Calculated properties

Calculations on PbTi2O6 (C2/m) with HSE06 hybrid DFT yield a mean atomic volume of 11.9 Å³ per atom.

Calculations on Ca₂CuO₃ (#71) with Meep, on r²SCAN with the gap of HSE06 yield a dense L/S contrast of the mask of 100 % and a reticle-induced offset in best focus between two pitches of 13.7 nm.

Calculations on LiY2AlO (P4/mmm) with r2SCAN meta-GGA yield a mean atomic volume of 18.6 Å³ per atom.

Calculations on As₂Ga₂Rb₃ (#71) with r2SCAN meta-GGA yield a photon-energy span of the optically clear window above the lowest-lying plasmon mode of 1.06 eV, a width of the photon-energy interval showing hyperbolic behaviour of 0.38 eV, a C*_ab of 3, a CIELAB lightness of 60, an a* value of 3 and a b* value of 0.0.

Calculations on TlScS2 (P63/mmc) with HSE06 hybrid DFT yield a calculated band gap of 1.44 eV. As measured, TlScS2 (P63/mmc) has a band gap of 1.51 eV (optical).

Calculations on Ba2ZnS3 (Pnma) with HSE06 hybrid DFT yield a calculated band gap of 2.91 eV. Experiment gives it a band gap of 3.18 eV (powder, optical absorption spectrum).

With r²SCAN+U+rVV10, we obtain for cubic AsB (#216) a mass per unit volume of 5.23 g/cm^3 and an E_compound − E_competing phases of 7 meV atom⁻¹. In the lab, it shows a density of 5.22 g/cm³.

Calculations on ordered Sc₃.₅In₁.₅N (#65) with Boltzmann equation in the hybrid HSE06 (remark: without scattering by electrons; metallic, and in good metals electrons carry most of the heat; the lattice part leaves out scattering by electrons, so may be too high) yield a max-to-min anisotropy ratio of the phonon thermal conductivity at 300 K from HSE06 BTE calculations of 2.10, a min. principal κ_L (300 K, BTE, HSE06) of 4.46 W/(m K) and a directionally averaged HSE06 κ_L at 300 K of 7.6 W/(m K).

With HSE06 hybrid DFT, we obtain for Ca₃GaN₃ (#176) a calculated band gap of 1.86 eV.

Calculations on the AsGe₂Te₆ (101̄) surface (#15) with r²SCAN+rVV10 yield a work function φ of 4.96 eV.

With r2SCAN meta-GGA, we obtain for Mo₃Ta (#223) a total magnetic moment per atom of 0.00 μB per atom.

Calculations on N₄TaTi₄ (#87) with r2SCAN meta-GGA yield a formation energy of -1.70 eV atom⁻¹.